Computed values

Calculations on TlGaTe2 (101) [I4/mcm] (10.5 Å film) with HSE06@PBE yield a theoretical band gap of 0.91 eV. As measured, bulk TlGaTe2 (I4/mcm) has a band gap of 1.2 eV (indirect).
Calculations on CsRbPdBr5Cl [Imm2] with HSE06 hybrid DFT yield a theoretical band gap of 1.45 eV.
With r²SCAN0, we obtain for chalcopyrite CuAlSe2 [I-42d] a theoretical band gap of 3.09 eV. In the lab, CuAlSe2 (I-42d) shows a band gap of 2.61 eV (diffuse reflectance).
Calculations on a sheet of WSeTe [R3m] (3 layers) with PBE0@PBE (remark: doubtful: the step to a band edge, which was taken from another method's bands, may not hold here) yield a theoretical band gap of 1.26 eV.
Calculations on polar orthorhombic ZrO2 with HSE06@PBE yield a theoretical band gap of 5.90 eV. Experimentally, ZrO2 (phase not stated) has a band gap of 6.0 eV (298 K).
With HSE06@PBE, we obtain for a sheet of LiNH2O3 [P21/c] (2 layers) a theoretical band gap of 4.44 eV.
With DFT-LDA, we obtain for MgPbO2 [P4mm] a theoretical band gap of 1.45 eV.
Calculations on TiNbGe2Si2 [C2] with GGA-PBE yield a theoretical band gap of 0.00 eV.
With HSE06@PBE, we obtain for tuite (Ca3P2O8) a theoretical band gap of 7.54 eV.
Calculations on MoRuN2 (100) [Pnnm] (9.9 Å film) with GGA-PBE yield a theoretical band gap of 0.00 eV.
With HSE06 hybrid DFT, we obtain for GeO2 [P6422] a theoretical band gap of 4.92 eV. In experiments on GeO2 (rutile, P42/mnm), the band gap is 4.6 eV (single crystal, spectroscopic ellipsometry).
Calculations on the (10-10) surface of Mo3InSe3 [P63/m] (15.2 Å film) with HSE06 hybrid DFT yield a theoretical band gap of 0.00 eV. Experimentally, bulk Mo3InSe3 (P63/m) has a band gap of 0 eV (a metal, no gap).
With LDA (VWN), we obtain for cubic InN (110) (14.3 Å film) a theoretical band gap of 0.28 eV. When bulk InN (zincblende, F-43m) is measured, the band gap is 0.61 eV (direct).
With HSE06@PBE, we obtain for the (010) surface of AlTaO4 [Pbcn] (11.3 Å film) a theoretical band gap of 5.32 eV.
With GW (G0W0@PBE), we obtain for ilmenite-type LiNbO3 [R-3] a theoretical band gap of 5.71 eV. Experimentally, LiNbO3 (trigonal, R3c) has a band gap of 4.0 eV.
Calculations on the (010) surface of Ta2O5 [Cmmm] (13.1 Å film) with GGA-PBE yield a theoretical band gap of 0.96 eV. In experiments on Ta2O5 (phase not stated), the band gap is 4.0 eV (n-type).